DFT results

At the SevenNet-0 (machine-learned potential) level, ordered CdGe0.5Si0.5O3 [R3, #146] shows an elastic constant C44 of 26.06 GPa, a Poisson's ratio (Hill average) of 0.360, a longitudinal speed of sound in a polycrystal of 5.874 km/s, a transverse speed of sound in a polycrystal of 2.746 km/s and an elastic Debye temperature of 410.5 K. At the MACE-MPA-0 (machine-learned potential) level, ordered Zr0.5Hf0.5N [P4/mmm, #123] shows an elastic constant C44 of 99.59 GPa, a Poisson's ratio (Hill average) of 0.298, a longitudinal speed of sound in a polycrystal of 6.463 km/s, a transverse speed of sound in a polycrystal of 3.466 km/s and an elastic Debye temperature of 504.2 K. According to DFT-PBE, Pb2SnSe3 [P-3m1] has an elastic constant C44 of 40.99 GPa, a Poisson's ratio (Hill average) of 0.252, a longitudinal speed of sound in a polycrystal of 3.405 km/s, a transverse speed of sound in a polycrystal of 1.962 km/s and an elastic Debye temperature of 210.2 K. According to PET-OMat-S+D3(BJ) (machine-learned potential), α-cristobalite-like CO2 has an elastic constant C44 of 196.9 GPa, a Poisson's ratio (Hill average) of 0.095, a longitudinal speed of sound in a polycrystal of 10.14 km/s, a transverse speed of sound in a polycrystal of 6.783 km/s and an elastic Debye temperature of 1119 K. Measurements on CO2 (Pa-3) find a Poisson's ratio of 0.26 (80 K), a longitudinal speed of sound of 2.9 km/s (80 K, sound velocity measurement by Yamashita and Kato), a transverse speed of sound of 1.65 km/s (80 K, sound velocity measurement by Yamashita and Kato) and a Debye temperature of 151.8 K (calorimetric, low-temperature limit). At the PBEsol+D3(BJ)-ATM level, In2PSb [P-4m2] (remark: doubtful) shows an elastic constant C44 of 30.49 GPa, a Poisson's ratio (Hill average) of 0.326, a Vickers hardness (empirical estimate) of 3.389 GPa, a longitudinal speed of sound in a polycrystal of 3.981 km/s, a transverse speed of sound in a polycrystal of 2.022 km/s and an elastic Debye temperature of 219.8 K. According to Stillinger-Weber (force field), ordered ZnS0.5Te0.5 [P3m1, #156] has an elastic constant C44 of 28.08 GPa, a Poisson's ratio (Hill average) of 0.330, a longitudinal speed of sound in a polycrystal of 5.380 km/s, a transverse speed of sound in a polycrystal of 2.710 km/s and an elastic Debye temperature of 312.4 K. According to MACE-MPA-0 (machine-learned potential), WAs2 [I4/mmm, #139] has an elastic constant C44 of 6.40 GPa and a Poisson's ratio (Hill average) of 0.403. According to MACE-MPA-0 (machine-learned potential), TiCrC [R3m, #160] has an elastic constant C44 of 42.41 GPa, a Poisson's ratio (Hill average) of 0.348, a longitudinal speed of sound in a polycrystal of 6.438 km/s, a transverse speed of sound in a polycrystal of 3.108 km/s and an elastic Debye temperature of 468.2 K. At the CHGNet 0.3.0 (machine-learned potential) level, CsYMoWO8 [P3m1, #156] shows an elastic constant C44 of 6.15 GPa, a Poisson's ratio (Hill average) of 0.266, a longitudinal speed of sound in a polycrystal of 2.569 km/s, a transverse speed of sound in a polycrystal of 1.450 km/s and an elastic Debye temperature of 169.2 K. According to DFT-r2SCAN, PbO [P42/mmc, #131] has an elastic constant C44 of 22.61 GPa, a Poisson's ratio (Hill average) of 0.397, a longitudinal speed of sound in a polycrystal of 3.028 km/s, a transverse speed of sound in a polycrystal of 1.252 km/s and an elastic Debye temperature of 156.2 K. According to PET-OMat-S (machine-learned potential), RuCo8Ni [P3m1, #156] has an elastic constant C44 of 84.12 GPa. At the PET-OMat-S (machine-learned potential) level, Ir3Ni2Si10 [I4/mmm] shows an elastic constant C44 of 46.81 GPa, a Poisson's ratio (Hill average) of 0.393, a longitudinal speed of sound in a polycrystal of 5.408 km/s, a transverse speed of sound in a polycrystal of 2.271 km/s and an elastic Debye temperature of 312.2 K. According to DFT-r2SCAN, PdIn [Pm-3m] has an elastic constant C44 of 55.72 GPa, a Poisson's ratio (Hill average) of 0.383, a longitudinal speed of sound in a polycrystal of 4.122 km/s, a transverse speed of sound in a polycrystal of 1.798 km/s and an elastic Debye temperature of 232.8 K. At the PET-OMAD-S (machine-learned potential) level, BaHfAg2Sb4 [P4mm, #99] shows an elastic constant C44 of 30.08 GPa. At the PET-OMAD-S (machine-learned potential) level, ordered Na0.5Li0.5S [P63/mmc, #194] shows an elastic constant C44 of 3.51 GPa. At the SevenNet-l3i5 (machine-learned potential) level, HfVNiSi2 [I-4m2, #119] shows an elastic constant C44 of 69.13 GPa and a Poisson's ratio (Hill average) of 0.357. At the DFT-PBE level, Ta [Im-3m] shows an elastic constant C44 of 76.99 GPa, a Poisson's ratio (Hill average) of 0.350, a longitudinal speed of sound in a polycrystal of 4.157 km/s, a transverse speed of sound in a polycrystal of 1.999 km/s and an elastic Debye temperature of 254.0 K. Experiment gives Ta (Im-3m) a C44 of 82.6 GPa (single crystal), a Poisson's ratio of 0.342 (bcc), a longitudinal speed of sound of 4.19 km/s (polycrystal, ambient reference value in a shock-compression study), a transverse speed of sound of 2 km/s (293 K) and a Debye temperature of 240 K (calorimetric, limit at 0 K). At the PET-OMAD-S (machine-learned potential) level, Ba3Mo2O7 [I4/mmm, #139] shows an elastic constant C44 of 53.28 GPa. According to MACE-MPA-0 (machine-learned potential), Bi2TiAlO6 [R3] has an elastic constant C44 of 39.99 GPa, a Poisson's ratio (Hill average) of 0.334, a longitudinal speed of sound in a polycrystal of 4.589 km/s, a transverse speed of sound in a polycrystal of 2.291 km/s and an elastic Debye temperature of 333.7 K. At the GFN1-xTB (tight binding) level, Al3P2As [P3m1, #156] shows an elastic constant C44 of 29.72 GPa. At the MACE-MPA-0 (machine-learned potential) level, CaZnO2 [I41/amd, #141] shows an elastic constant C44 of 60.88 GPa, a Poisson's ratio (Hill average) of 0.287, a longitudinal speed of sound in a polycrystal of 6.581 km/s, a transverse speed of sound in a polycrystal of 3.598 km/s and an elastic Debye temperature of 518.7 K. According to SevenNet-l3i5 (machine-learned potential), ScInGa2O6 [P-3m1, #164] has an elastic constant C44 of 93.05 GPa, a Poisson's ratio (Hill average) of 0.310, a longitudinal speed of sound in a polycrystal of 6.931 km/s, a transverse speed of sound in a polycrystal of 3.635 km/s and an elastic Debye temperature of 534.0 K. At the DFT-PBEsol level, cubic TaC shows an elastic constant C44 of 182.7 GPa, a Poisson's ratio (Hill average) of 0.227, a longitudinal speed of sound in a polycrystal of 6.693 km/s, a transverse speed of sound in a polycrystal of 3.977 km/s and an elastic Debye temperature of 590.1 K. In experiments on TaC (Fm-3m), the C44 is 153 GPa (B1, single crystal, ultrasonics), the Poisson's ratio is 0.24 (298 K) and the Debye temperature is 616 K (calorimetric, per gram-atom basis, average or preferred value, low-temperature heat capacity). According to SevenNet-0 (machine-learned potential), YScN2 [P4/mmm] has an elastic constant C44 of 102.0 GPa.